Computed values

Formula; Symmetry; Case; Method; Remark; Result; experiment
cubic AuLiGa; F-43m; -; MACE-MPA-0 (machine-learned potential); -; mean atomic volume 19 Å3/atom; -
BaCu2PBr; I4mm; +2% biaxial strain in the (001) plane; PET-OMAD-S (machine-learned potential); -; mean atomic volume 23 Å3/atom; -
trigonal Cd3ZnSe4; P3m1; -; DFT-PBE; -; calculated band gap 0.6 eV; -
orthorhombic Nb2Mo2Ge3Si5; Amm2; -; SCAN; doubtful: it includes the strain energy of another functional's geometry; E_f -0.3 eV/atom; -
SnPbSi6; R3m; -; PW91; doubtful; "single-crystal elastic constant C44 33.93 GPa; Hill-averaged Poisson ratio 0.247; polycrystalline longitudinal sound velocity 5.289 km/s; transverse sound velocity vt of the polycrystalline aggregate 3.065 km/s; θD from the mean sound velocity 348.9 K"; -
monoclinic SnGe3Si2N8; Pm; +1% biaxial strain in the (001) plane; MACE-MPA-0 (machine-learned potential); -; mean atomic volume 13 Å3/atom; -
orthorhombic CdZn2S2Te; Imm2; -; DFT-PBE; doubtful; static dielectric constant ε0 12; -
tetragonal Hg4S3Te; I-42m; +1.2% biaxial strain in the (001) plane; DFT-PBEsol; -; mean atomic volume 28 Å3/atom; -
Sn3GeSSe7; -; two-dimensional structure, +1% biaxial strain in its plane; PBE+D3(BJ); doubtful; valence band maximum below the vacuum level 6.2 eV; -
orthorhombic Ta2SiGe; Pmmm; at 3 GPa; DFT-PBE; -; "electronic density of states near the Fermi level (within about 0.2 eV) 0.422 states/eV per atom; average vF 7.849 10⁵ m/s"; -
W2Mo2STe7; Pm; -2% uniaxial strain along [100]; DFT-r2SCAN; doubtful; electron band mass 0.50 m_e; -
monoclinic Pb6SeTe5; P2/m; +4.5% shear strain between [100] and [001]; DFT-PBEsol; -; "average nearest-neighbor distance ⟨dNN⟩ 3.113 Å; minimum distance from Se to its nearest neighbors 3.028 Å; maximum first-shell bond length around selenium 3.138 Å"; -
orthorhombic TaNb3C2N2; Pmm2; -1.5% biaxial strain in the (100) plane; DFT-PBE; -; mean atomic volume 11 Å3/atom; -
Cu; Fm-3m; -; DFT-PBEsol; -; "electronic density of states near the Fermi level (within about 0.2 eV) 0.296 states/eV per atom; average vF 10.98 10⁵ m/s; Voigt–Reuss–Hill shear modulus 58.77 GPa; VRH Young's modulus 157.6 GPa; single-crystal elastic constant C11 205.3 GPa; single-crystal elastic constant C12 145.4 GPa"; shear modulus 46.4 GPa (fcc), Young's modulus 129.8 GPa (298 K, OFHC grade), C11 168 GPa (fcc, single crystal), C12 122.5 GPa (fcc, single crystal, listed beside 0 K calculations)
Hf2ZrVO8; Cmmm; -; r2SCAN+rVV10; doubtful: it includes the strain energy of another functional's geometry; E_f -3.5 eV/atom; -
monoclinic LuTaO4; C2; -; DFT-PBE; -; relative energy E_rel (reference: P2/c ordering) 63.89 meV/atom; -
Al3N2Sb; P3m1; -; DFT-PBE; -; mean atomic volume 16 Å3/atom; -
orthorhombic WMo; Cmmm; -0.8% uniaxial strain along [001]; DFT-PBE; -; "electronic density of states near the Fermi level (within about 0.2 eV) 0.544 states/eV per atom; average vF 7.611 10⁵ m/s; elastic strain energy 1.033 meV/atom; σ (uniaxial, tension positive) -2.702 GPa"; -
Ti2N2ClBr; Pmm2; -; PBE+D3(BJ); doubtful; electron band mass 0.32 m_e; -
rhombohedral ZnZrH6; R-3m; at 20 GPa; DFT (LDA); -; calculated band gap 0.0 eV; -
trigonal InGa2P3; P3m1; -3% uniaxial strain along [0001]; DFT-PBEsol; -; mean atomic volume 22 Å3/atom; -
orthorhombic Gd3Pt4Au7; Pnnm; -; PBE+U; -; E_f -0.6 eV/atom; -
tetragonal Ta2VC3; I4/mmm; -; PET-OMat-S (machine-learned potential); -; mean atomic volume 11 Å3/atom; -
monoclinic Zn2GeSiN4; Pc; -; DFT-PBEsol; -; "a-axis length 5.110 Å; length of lattice vector b 5.342 Å; unit-cell edge length c 8.121 Å; density 5.532 g cm⁻³; average nearest-neighbor distance ⟨dNN⟩ 1.832 Å; cell angle beta (conventional cell) 128.9 °"; -
orthorhombic Ba3CaSi8; Cmmm; -; PBEsol+D3; -; electronic density of states near the Fermi level (within about 0.4 eV) 0.495 states/eV per atom; -
monoclinic AlB3N4; C2/m; -; r2SCAN+rVV10; doubtful: it includes the strain energy of another functional's geometry; E_f -1.2 eV/atom; -
cobalt pentlandite (Co9S8); -; +2% biaxial strain in the (001) plane; DFT-PBEsol; -; calculated band gap 0.0 eV; unstrained Co9S8 (Fm-3m): band gap 0 eV (metallic, no gap)
trigonal CoCu4O5; P3m1; -; DFT-PBEsol; -; mean atomic volume 11 Å3/atom; -
rhombohedral Ta4NbC5; R-3m; -3% uniaxial strain along [0001], other dimensions held; DFT-PBE; -; "electronic density of states near the Fermi level (within about 0.2 eV) 0.348 states/eV per atom; elastic strain energy 18.22 meV/atom; σ (uniaxial, tension positive) -17.71 GPa"; -
rocksalt SrTe; Fm-3m; -; WC; -; calculated band gap 1.6 eV; smallest direct gap 3.6 eV (optical spectroscopy)
CuPt-ordered In2AsSb; R3m; -; PET-OMat-S (machine-learned potential); without LO-TO splitting; highest phonon wavenumber at q = 0 (without LO–TO splitting) 191 1/cm; -
rhombohedral VTaC2; R-3m; -; MACE-MPA-0 (machine-learned potential); -; mean atomic volume 10 Å3/atom; -